Computed values

rocksalt NY in Fm3̄m, geometry: r2SCAN | QSGW | calculated minimum direct energy gap 2.22 eV; vs lab value: smallest direct gap 1.45 eV (powder, optical absorption edge)
wurtzite MgTe in P63mc, on the r2SCAN+rVV10 structure | B3LYP | calculated minimum direct energy gap 3.80 eV; vs lab value: band gap 3.49 eV (β, wurtzite, direct)
Pb2MnO4 in P-421c | r2SCANh | calculated minimum direct energy gap 2.57 eV
SmPO4 in P21/c | hybrid DFT (HSE06) (remark: 4f levels left out) | calculated minimum direct energy gap 7.64 eV
Cr₂O₈Sr₃ in R3̄m | B3LYP | calculated minimum direct energy gap 2.54 eV
γ-Ge₃N₄ in Fd3̄m, geometry: r2SCAN | hybrid DFT (HSE06) | calculated minimum direct energy gap 3.49 eV
orthorhombic FeO₃Y in Pnma | r2SCANh | calculated minimum direct energy gap 3.07 eV; vs lab value: band gap 2.6 eV
KSb5S8 in Pc | r2SCAN0 | calculated minimum direct energy gap 3.19 eV; vs lab value: optical gap 1.82 eV (crystalline)
CsGeI₃ in R3m, cell and ions relaxed in r2SCAN+rVV10 | B3LYP (remark: it relaxed far from the starting structure) | calculated minimum direct energy gap 1.56 eV; vs lab value: band gap 1.6 eV
Mg2GeSe4 in Pnma, on the r2SCAN structure | PBE0 | calculated minimum direct energy gap 3.25 eV; vs lab value: band gap 2.02 eV (orthorhombic, single crystal)
iseite (Mn₂Mo₃O₈) | revPBE | calculated minimum direct energy gap 0.95 eV
Re₄Si₇ in Cm, geometry: r2SCAN | HSE06 with spin-orbit coupling | calculated minimum direct energy gap 0.36 eV; vs lab value: ReSi1.75 (alloy, triclinic, P1): smallest direct gap 0.36 eV (298 K, optical measurements)
α-Mg₃Sb₂ | BLYP | calculated minimum direct energy gap 0.96 eV
BaO₁₁V₆ in P6₃/mmc | PBE0 | calculated minimum direct energy gap 2.51 eV
EuMg₂Sb₂ in P3̄m1 | HSE06+D3 | calculated minimum direct energy gap 1.66 eV
GeIn₂Li₂S₆ in Cc, geometry: r2SCAN | B3LYP | calculated minimum direct energy gap 3.45 eV; vs lab value: optical gap 3.45 eV (at an unstated temperature)
I₄SeTl₆ in P4/mnc | revPBE+D3 | calculated minimum direct energy gap 1.52 eV; vs lab value: band gap 1.86 eV
Bi₂Fe₄O₉ in Pbam, r2SCAN+U relaxed structure | LC-ωPBE | calculated minimum direct energy gap 8.88 eV; vs lab value: Bi2Fe4O9 (Pbam): smallest direct gap 2.8 eV (film, optical)
Magnéli phase O₇Ti₄, r2SCAN+U relaxed structure | LC-ωPBE | calculated minimum direct energy gap 6.75 eV
frankdicksonite (BaF₂) | optB88-vdW | calculated minimum direct energy gap 6.78 eV; vs lab value: smallest direct gap 11.0 eV (far-UV reflectance)
CdCuO₆Se₂ in P2₁/c, geometry: r2SCAN | r2SCANh | calculated minimum direct energy gap 3.25 eV
CsOH in Cmc21 | vdW-DF3-opt2 | calculated minimum direct energy gap 3.87 eV
Cl₄Ta in C2/m | AM05 (remark: it relaxed far from the starting structure) | calculated minimum direct energy gap 1.35 eV
Cu2SnS3 in Cc, on the r2SCAN structure | HSE06 with spin-orbit coupling | calculated minimum direct energy gap 0.57 eV
cubic AsB in F4̄3m, geometry: r2SCAN | mTASK | calculated minimum direct energy gap 3.72 eV; vs lab value: smallest direct gap 4.12 eV (298 K, ellipsometry)
α-MnMoO4 in C2/m | B3LYP | calculated minimum direct energy gap 3.94 eV
FePb₄S₁₄Sb₆ in P2₁/c | HSE06+D3 (remark: D3 may have made this false) | calculated minimum direct energy gap 1.69 eV
Ag₂Cs₂S₄Ti in P4₂/mcm, cell and ions relaxed in r2SCAN+rVV10 | G0W0 from r2SCAN | calculated minimum direct energy gap 3.30 eV
Al₂Mn₃O₁₂Si₃ in Ia3̄d | DFT (PBE) | calculated minimum direct energy gap 2.54 eV
S₃SnTl₂ in C2/m | OFR2 | calculated minimum direct energy gap 0.89 eV; vs lab value: band gap 1.44 eV (monoclinic)
sperrylite (As₂Pt) | DFT (r2SCAN) | calculated minimum direct energy gap 1.12 eV
Cs₂HgSe₂ in Pbam, cell and ions relaxed in r2SCAN+rVV10 | an optimally tuned hybrid with spin-orbit coupling | calculated minimum direct energy gap 3.84 eV; vs lab value: optical gap 3.0 eV (at an unstated temperature, by diffuse reflectance, on a powder)